Calculated properties

Task: estimate the PBEsol result for Ti₂S [P3̄m1] (cell parameters taken from Zr₂S) (remark: doubtful).
Answer: phonon-limited resistivity at 300 K 108.5 μΩ cm
When unstrained Ti2S (Pnnm) is measured, the resistivity is 300 μΩ cm (293 K).

Q: What does PBEsol give for VRu₃ [Pm3̄m]?
A: The phonon-limited resistivity at 300 K is 15.5 μΩ cm.

Q: What does r2SCAN give for WMoRh2 [Pmmm]?
A: The phonon-limited resistivity at 300 K is 7.7 μΩ cm.

Q: What does PBEsol give for niobium hemicarbide [P3̄m1]?
A: The phonon-limited resistivity at 300 K is 35.3 μΩ cm.
In the lab, Nb2C (hcp, P63/mmc) shows a resistivity of 65 μΩ cm (298 K).

Q: What does PBEsol give for WMoPd4 [P4/mmm] (remark: doubtful)?
A: The phonon-limited resistivity at 300 K is 11.2 μΩ cm.

Task: estimate the PBEsol result for V₃W [Cmcm].
Answer: phonon-limited resistivity at 300 K 16.7 μΩ cm

Q: What does r2SCAN give for NbVC [P4/nmm]?
A: The phonon-limited resistivity at 300 K is 14.0 μΩ cm.

Task: estimate the r2SCAN result for Sc3O [R-3c].
Answer: phonon-limited resistivity at 300 K 96.2 μΩ cm

Q: What does r2SCAN give for RuCu [Amm2]?
A: The phonon-limited resistivity at 300 K is 47.0 μΩ cm.

Task: estimate the PBEsol result for TaZrC₂ [R3m] (cell parameters taken from TaNbC₂).
Answer: phonon-limited resistivity at 300 K 39.8 μΩ cm

Q: What does PBEsol give for Ti4C3 [Cmmm]?
A: The phonon-limited resistivity at 300 K is 20.5 μΩ cm.

Task: estimate the PBEsol result for MgTiAgIn [P4mm].
Answer: phonon-limited resistivity at 300 K 24.4 μΩ cm

Q: What does PBEsol give for PtAlSn [F4̄3m]?
A: The phonon-limited resistivity at 300 K is 9.4 μΩ cm.

Q: What does PBEsol give for LaYRhGe [Amm2]?
A: The phonon-limited resistivity at 300 K is 121.2 μΩ cm.

Q: What does r2SCAN give for YScAg₄ [Cmmm]?
A: The phonon-limited resistivity at 300 K is 12.1 μΩ cm.

Task: estimate the r2SCAN result for Mo₃Rh₂Pt [P4/mmm].
Answer: phonon-limited resistivity at 300 K 12.5 μΩ cm

Q: What does r2SCAN give for TaNbMoAl [P4mm]?
A: The phonon-limited resistivity at 300 K is 29.3 μΩ cm.

Task: estimate the PBEsol result for MoCu [P2₁/m].
Answer: phonon-limited resistivity at 300 K 12.0 μΩ cm

Q: What does r2SCAN give for Au₇Sn [Fm3̄m] (cell parameters taken from Pt₇Sn)?
A: The phonon-limited resistivity at 300 K is 9.0 μΩ cm.

Q: What does PBEsol give for Hf₂IrNi₃ [R3̄m]?
A: The phonon-limited resistivity at 300 K is 60.9 μΩ cm.

Task: estimate the PBEsol result for Mo₃Rh₅ [Amm2].
Answer: phonon-limited resistivity at 300 K 27.7 μΩ cm

Q: What does PBEsol give for BaCaSi4 [I-4m2]?
A: The phonon-limited resistivity at 300 K is 36.1 μΩ cm.

Task: estimate the PBEsol result for ordered Hf₀.₅Ti₀.₅B₂ [Immm].
Answer: phonon-limited resistivity at 300 K 5.8 μΩ cm

Task: estimate the PBEsol result for Ti3Zr [P-6m2] (remark: doubtful).
Answer: phonon-limited resistivity at 300 K 88.9 μΩ cm

Q: What does PBEsol give for TiAuZn₄ [P6/mmm]?
A: The phonon-limited resistivity at 300 K is 20.9 μΩ cm.

Task: estimate the PBEsol result for eta-Ti₃N₂ [R3̄m].
Answer: phonon-limited resistivity at 300 K 52.2 μΩ cm

Q: What does PBEsol give for Ni₂CuTi [I4/mmm]?
A: The phonon-limited resistivity at 300 K is 10.6 μΩ cm.

Q: What does r2SCAN give for Ti₆ZnSn₂ [P6̄2m]?
A: The phonon-limited resistivity at 300 K is 68.2 μΩ cm.

Task: estimate the PBEsol result for SrCu3 [R-3m].
Answer: phonon-limited resistivity at 300 K 10.0 μΩ cm

Task: estimate the PBEsol result for rutile-type osmium(IV) oxide (applied [110]–[001] shear of +3.6%).
Answer: phonon-limited resistivity at 300 K 32.2 μΩ cm
When unstrained OsO2 (P42/mnm) is measured, the resistivity is 16 μΩ cm (single crystal, 295 K).

Task: estimate the PBEsol result for NbWCN [Pm] (remark: doubtful).
Answer: phonon-limited resistivity at 300 K 27.0 μΩ cm

Task: estimate the r2SCAN result for HfTaCS [P6̄m2].
Answer: phonon-limited resistivity at 300 K 32.7 μΩ cm